First-principles data

When K2LaIO6 (Fm-3m) is calculated with r2SCAN+rVV10, the computed band gap is 3.3 eV. We ran r2SCAN+rVV10 on KTlHg3Se4 (C2/m) and found that its net magnetic moment is 0.0 μB/atom. When Na2Pb2S3 (R-3m) is calculated with r2SCAN+rVV10, the volume is 26 Å³/atom. When Th3P4-type Ti3N4 (I-43d) is calculated with r²SCAN, the density is 5.18 g/cm³ and the cohesive energy is 6.22 eV/atom. When defect chalcopyrite cobalt thiogallate is calculated with r²SCAN, the formation energy is -0.7 eV/atom. When PrSF (P4/nmm) is calculated with GGA-PBE, the bulk modulus is 96 GPa. We ran r2SCAN+rVV10 on CdSO4 (cadmium(II) sulfate) (Cmcm) and found that its shear modulus is 30 GPa and its Young's modulus is 78 GPa. When Sr2Cd(CN)6 (C2) is calculated with r²SCAN, the computed least direct gap is 5.38 eV. When LaScSe3 (Pnma) is calculated with an optimally tuned hybrid (PBE-based, with a spin-orbit correction), the computed excess of the least direct gap over the band gap, by the optimally tuned hybrid is 0.00 eV. When NaBiF6 (sodium hexafluorobismuthate) (R-3) is calculated with GGA-PBE, the density is 3.80 g/cm³, the energy above competing phases is -152 meV/atom and the cohesive energy is 3.49 eV/atom. When Sr2HgO3 (Amm2) is calculated with r²SCAN, the density is 6.47 g/cm³, the energy above competing phases is 53 meV/atom and the cohesive energy is 4.27 eV/atom. When V(OH)2 (P-3m1) is calculated with r2SCAN+rVV10, the density is 3.51 g/cm³, the energy above competing phases is 140 meV/atom and the cohesive energy is 4.61 eV/atom. We ran GGA-PBE on LaZn2Al2 (I4/mmm) and found that its computed band gap is 0.0 eV. Measurements on Bi2PdO4 (I4cm) find a volume of 15.69 Å³/atom (diffraction). When Bi2PdO4 (I4mm) is calculated with r2SCAN+rVV10, the volume is 16 Å³/atom. We ran r2SCANh on CsLi2As (R-3m) and found that its net magnetic moment is 0.0 μB/atom. When KBaIrP2 (Cmcm) is calculated with GGA-PBE, the density is 5.51 g/cm³, the energy above competing phases is 145 meV/atom, the cohesive energy is 4.02 eV/atom and the states at Fermi level is 0.38 per eV per atom. When CdZnCl4 (Cmcm) is calculated with r2SCAN+rVV10, the density is 3.70 g/cm³, the energy above competing phases is 24 meV/atom and the cohesive energy is 2.78 eV/atom. We ran r²SCAN on Rb2Fe3S4 (Ibam) and found that its volume is 23 Å³/atom. When (C4H4N2)(I2) (P-1) is calculated with r2SCAN+D4, the formation energy is 0.1 eV/atom. When RbNaPbTe2 (I-4m2) is calculated with HSEsol, the net magnetic moment is 0.0 μB/atom. We ran r2SCAN+rVV10 on CsSrCl3 (cesium strontium chloride) (Imma) and found that its computed band gap is 5.9 eV. We ran r²SCAN on KY3F10 (Fm-3m) and found that its computed least direct gap is 7.64 eV. When Tl2FeF5 (Cmc21) is calculated with GGA-PBE, the density is 5.67 g/cm³, the energy above competing phases is 6 meV/atom and the cohesive energy is 3.86 eV/atom. We ran r²SCAN on CdIn2SeS3 (Imm2) and found that its volume is 24 Å³/atom. When KZrTi2O6 (P2_1) is calculated with r2SCAN+U (remark: the magnetic order is undecided), the net magnetic moment is 0.0 μB/atom. We ran r2SCAN+rVV10 on Rb2PdI4 (P4/mmm) and found that its density is 4.24 g/cm³, its energy above competing phases is 20 meV/atom and its cohesive energy is 2.78 eV/atom. When TlFeBr3 (Immm) is calculated with r²SCAN, the formation energy is -0.8 eV/atom. When LiCrO2 (lithium chromite) (Fd-3m) is calculated with r²SCAN, the formation energy is -2.4 eV/atom. We ran LDA against the same mixture on CaSe·2H2O (P4mm) (compare: mixture) and found that its energy in LDA above the mixture of its competing phases is 48 meV per atom. We ran r²SCAN on Ta2Re (P-3m1) and found that its bulk modulus is 260 GPa. In experiments on AgMnO4 (P21/c), the density is 4.49 g/cm³ (298 K). We ran r²SCAN on AgMnO4 (silver(I) permanganate) (Cmcm) and found that its density is 4.39 g/cm³, its energy above competing phases is 70 meV/atom and its cohesive energy is 3.91 eV/atom. When Na2Ca4Te2Se3 (P-3m1) is calculated with r2SCAN+rVV10, the net magnetic moment is 0.0 μB/atom.